Simulation summary

| compound | space group | system | functional | remark | result | lab value |
|---|---|---|---|---|---|---|
| niobium iron antimonide (NbFeSb) | F-43m | (001)-plane biaxial strain: -1% | M11 | - | computed band gap Eg 5.8 eV | unstrained NbFeSb (F-43m): band gap 0.51 eV (at an unstated temperature, from high-temperature transport measurements) |
| ZrTiZn4 | F-43m | - | PET-OMat-S (machine-learned potential) | - | B0 101 GPa | - |
| ZrCoAs | F-43m | - | LDA | - | C44 88.04 GPa; Voigt-Reuss-Hill Poisson ratio ν_VRH 0.275; longitudinal sound velocity vl (polycrystalline) 6.179 km/s; transverse sound velocity vt of the polycrystalline aggregate 3.440 km/s; Debye temperature from elastic constants 456.6 K | - |
| hafnium silicate (HfSiO4) | P-42_1m | - | HSE06 | - | computed smallest direct gap 4.823 eV | - |
| Rb2CaThO4 | P2/m | - | r2SCAN | - | computed smallest direct gap 3.737 eV | - |
| In4P2AsSb | P3m1 | - | PBEsol | - | Voigt–Reuss–Hill shear modulus 24.81 GPa; Young's modulus (Voigt–Reuss–Hill average) 64.77 GPa; C11 89.94 GPa; C12 42.55 GPa; C13 31.28 GPa; C33 109.7 GPa | - |
| Hf3Pt2Au | P4/mmm | - | r2SCAN | - | crystal density 16.72 g/cm^3; average nearest-neighbor distance ⟨dNN⟩ 2.873 Å; cell parameter a 3.376 Å; unit-cell edge length c 9.783 Å; average first-shell bond length around the Hf site 3.045 Å | - |
| NbVPd2 | P4/mmm | - | r2SCAN | - | formation enthalpy -0.2 eV per atom | - |
| MgCuInTe3 | Cm | - | LDA | - | mean atomic volume 30 A^3/atom | - |
| NbIrCo | P6_3/mmc | +3.6% uniaxial strain parallel to [11-20] | HSE06 | - | computed band gap Eg 0.0 eV | - |
| MgZnSeTe | R3m | - | PBEsol | - | static dielectric constant ε0 9 | - |
| ZrWSn2Se6S2 | C2/m | - | PBEsol | doubtful: the cell and its end members may not have kept one structure | enthalpy of mixing ΔH_mix from the C2/m end members ZrWSn2S8 and ZrWSn2Se8 4.524 meV per atom | - |
| Sc3As2Se | Immm | - | MACE-MPA-0 (machine-learned potential) | without LO-TO splitting | top zone-centre optical mode 231 cm⁻¹ | - |
| GePTe3 | R-3 | -3% biaxial strain in the (0001) plane | PET-OMAD-S+D3(BJ) (machine-learned potential) | - | minimum optical phonon frequency ω_min at the Γ point (imaginary modes negative) 24.49 cm⁻¹ | - |
| Li3Ta2BiO9 | P-3m1 | - | optB88-vdW | doubtful: it includes the strain energy of another functional's geometry | formation enthalpy -2.3 eV per atom | - |
| ScCuIn | P6_3/mmc | - | MACE-MPA-0 (machine-learned potential) | - | C44 37.34 GPa; Voigt-Reuss-Hill Poisson ratio ν_VRH 0.264; longitudinal sound velocity vl (polycrystalline) 4.476 km/s; transverse sound velocity vt of the polycrystalline aggregate 2.534 km/s; Debye temperature from elastic constants 314.6 K | - |